First-principles data

| formula | symmetry | method | cell volume per atom [Å3/atom] | observed |
|---|---|---|---|---|
| orthorhombic SrCa3Pt intermetallic | Cmmm | r²SCAN | 35 | - |
| orthorhombic palladium indium silicide Pd4InSi | Pnma | PBEsol | 15 | - |
| orthorhombic silver cadmium vanadium oxide AgCdVO4 | Cmcm | r²SCAN | 13 | AgCdVO4 (Pnma): volume = 13.29 Å³/atom (diffraction) |
| half-Heusler RhThSb | - | r2SCAN+rVV10 | 25 | - |